First-principles data

[linear response in r2SCAN] rhombohedral TiRuRhIn in R-3m, no. 166: electron-phonon mass enhancement parameter λ at the r2SCAN level = 0.05
[linear response in r2SCAN] cubic IrHg4 in Im-3m, no. 229: electron-phonon mass enhancement parameter λ at the r2SCAN level = 0.53
[linear response in r2SCAN] tetragonal YAu2 in I4/mmm, no. 139: electron-phonon mass enhancement parameter λ at the r2SCAN level = 0.22
[linear response in r2SCAN] cubic CaRh2 in Fd-3m, no. 227: electron-phonon mass enhancement parameter λ at the r2SCAN level = 1.76; vs expt.: electron–phonon coupling constant = 0.63 (polycrystal, by McMillan's formula, McMillan equation)
[linear response in r2SCAN] rhombohedral TlPb6S7 in R-3, no. 148: electron-phonon mass enhancement parameter λ at the r2SCAN level = 0.99
[linear response in r2SCAN] rhombohedral Zr2MoTc3 in R-3m, no. 166: electron-phonon mass enhancement parameter λ at the r2SCAN level = 0.91
[linear response in r2SCAN] B2 CuBe: electron-phonon mass enhancement parameter λ at the r2SCAN level = 0.32
[linear response in r2SCAN] tetragonal zirconium diarsenide (ZrAs2) in P4/nmm, no. 129: electron-phonon mass enhancement parameter λ at the r2SCAN level = 0.52